Calculated properties

chalcopyrite BeGeP2
functional: HSE
computed minimum direct band gap: 1.93 eV
computed E_g (with SOC): 1.59 eV

triclinic yttrium thiophosphate in P-1, #2
functional: r2SCAN+rVV10
atomic volume: 24 Å³/atom
measured: YPS4 (I41/acd): volume 22.47 Å³/atom (diffraction)

half-Heusler LiMgP in F-43m, #216, (111) facet
functional: r²SCAN
remark: may be polar
surface energy γ: 0.8 J/m^2

monoclinic KLiCdO2 (potassium lithium cadmium oxide) in C2/m, #12
functional: r²SCAN
calculated density: 4.33 g cm⁻³
decomposition energy (negative if stable): 7 meV per atom
E_coh: 3.33 eV atom⁻¹

monoclinic Pd2V8O15 (palladium vanadium oxide) in C2/c, #15
functional: r²SCAN
largest atom-resolved magnetic moment: 1.45 μB
saturation magnetization: 0.45 T
abs(P(E_F)): 100 %

BaO3 in Aea2
functional: r²SCAN
ΔE_f: -1.5 eV atom⁻¹

wurtzite lithium bromide
functional: HSE
computed band gap: 6.2 eV
measured: LiBr (Fm-3m): band gap 7.6 eV

Na2Cu5Si4O14 in P-1
functional: r2SCANh
r2SCANh band gap: 3.18 eV
difference between the direct and fundamental band gaps (r2SCANh): 0.03 eV

NiAs-type iron monoantimonide in P63/mmc, #194
functional: r2SCAN, by a search for non-collinear orders
total magnetization from a noncollinear calculation: 0.00 μB per formula unit

orthorhombic caesium dihydrogen arsenate in Fdd2, #43, (110) facet
functional: r2SCAN+rVV10
surface energy γ: 0.3 J/m^2

rhombohedral CaMgS2 (calcium magnesium sulfide) in R-3m, #166
functional: AFQMC on cohesion (with the RPA's size correction)
E_coh (AFQMC): 4.418 eV atom⁻¹
relative correlation contribution to the cohesive energy: 29 %

monoclinic Ti3Nb2Mo intermetallic in P21/m, #11
functional: r²SCAN
ΔE_f: 0.0 eV atom⁻¹

CuAsTe in Pnma
functional: r²SCAN
calculated density: 5.96 g cm⁻³
decomposition energy (negative if stable): -5 meV per atom
E_coh: 3.08 eV atom⁻¹
N(E_F): 0.18 per eV per atom

RuSi4P4 in P1
functional: r²SCAN
bulk modulus B: 128 GPa

AsTe2 in P-3m1
functional: rev-vdW-DF2
ΔE_f: 0.0 eV atom⁻¹

Zn4TeSe3 in R3m
functional: QSGW with the vertex
QP energy gap at the vertex-corrected QSGW level: 2.03 eV
vertex-corrected QSGW direct band gap: 2.03 eV